First-principles data

β-SnS [Cmcm] (under uniaxial strain of +1.6% in the [001] direction) was studied in rev-vdW-DF2, where its longest S–neighbour distance in the first coordination sphere equals 2.919 Å and its ⟨ε$_{⊥}$⟩ equals -0.472 %.
GaAl$_{2}$Sb$_{3}$ [P3m1] was studied in DFT (PBEsol), where its K$_{0}$ equals 53 GPa.
Within PBE+D3(BJ), NbWSSe$_{3}$ [P3m1] ((0001) biaxial strain, ε = +2%) is found to have a density of electronic states g(E) within roughly 0.2 eV on either side of the Fermi level of 0.503 states/eV per atom, a strain energy of 10.28 meV/atom and a direction-averaged in-plane stress σ$_{ip}$ (positive for tension) of 4.193 GPa.
Within DFT (PBE), Zr$_{3}$Nb$_{2}$O$_{10}$ [C2/m] (under uniaxial strain of -2.4% in the [100] direction) (remark: doubtful: the average over energy may be far from the value at the Fermi level itself, and can even change the other way) is found to have a density of electronic states g(E) within roughly 0.4 eV on either side of the Fermi level of 0.476 states/eV per atom.
Within DFT (PBE), zinc-blende CdS [F-43m] is found to have a lattice constant a of 5.916 Å, a density of 4.635 g/cm³, an average nearest-neighbor distance of 2.562 Å, a shortest S–X distance (X in the first shell) of 2.562 Å and a longest S–neighbour distance in the first coordination sphere of 2.562 Å. When it is measured, a = 5.833 Å (zincblende) and the density is 4.82 g/cm³ (cubic).
L12 Ni$_{3}$Ga was studied in DFT (PBE), where its density equals 8.860 g/cm³, its average nearest-neighbor distance equals 2.535 Å, its lattice constant a equals 3.585 Å and its mean bond length between the Ga site and its 12 nearest neighbours equals 2.535 Å. When Ni3Ga (Pm-3m) is measured, a = 3.576 Å.
NiCuAl$_{2}$ [P4/mmm] ((110) biaxial strain, ε = -4.5%) was studied in DFT (PBE), where its wavenumber of the lowest-lying optical phonon at the Brillouin zone centre (negative if imaginary) equals 137.3 cm⁻¹.
Pt2GeSi [Pmc21] (+1.5% uniaxial strain along [010]) was studied in DFT-LDA, where its lattice constant a equals 3.596 Å, its cell length b equals 12.10 Å, its unit cell dimension c equals 5.622 Å, its density equals 13.33 g/cm³, its average nearest-neighbor distance equals 2.432 Å and its shortest Si–X distance (X in the first shell) equals 2.397 Å.
NbSeTe [P$\bar{3}$m1] was studied in PBE+D3(BJ), where its E$_{f}$ equals -0.63 eV per atom.
Cu$_{2}$O [Pn$\bar{3}$m] ((001) biaxial strain, ε = -1.2%) was studied in PBEsol+D3(BJ), where its m$_{h}$* (harmonic average over directions) equals 0.324 m0, its strain energy equals 0.171 meV/atom and its direction-averaged in-plane stress σ$_{ip}$ (positive for tension) equals -0.191 GPa. In experiments on unstrained Cu2O (cuprite, Pn-3m), the hole mass is 0.58 m_e.
MgMn$_{5}$O$_{8}$ [C2] was studied in r2SCAN meta-GGA, where its max. atomic spin moment m$_{s}$ equals 4.420 μB.
HfV [P$\bar{6}$m2] was studied in DFT (PBE), where its density equals 10.19 g/cm³, its average nearest-neighbor distance equals 2.868 Å, its lattice constant a equals 3.105 Å, its unit cell dimension c equals 4.478 Å and its mean bond length between the V site and its 12 nearest neighbours equals 2.987 Å.
Hg$_{3}$Zn$_{2}$CdS$_{3}$Se$_{3}$ [P31m] was studied in GLLB-SC, where its electron band mass equals 0.07 m0.
A sheet of ordered Sn$_{0.5}$Ge$_{0.5}$Sb$_{2}$Te$_{4}$ (+1% in-plane biaxial strain) was studied in DFT-LDA, where its E$_{vac}$ − E$_{VBM}$ equals 4.94 eV.
Within r²SCAN+D4, ordered ZnS$_{0.75}$Se$_{0.25}$ [P3m1] is found to have a volume per atom of 20.1 Å^3/atom.
Ga$_{5}$AlN$_{6}$ [Cm] ((100) biaxial strain, ε = +4.5%) was studied in RPBE, where its m$_{h}$* (harmonic average over directions) equals 0.356 m0, its strain energy equals 47.62 meV/atom and its direction-averaged in-plane stress σ$_{ip}$ (positive for tension) equals 13.34 GPa.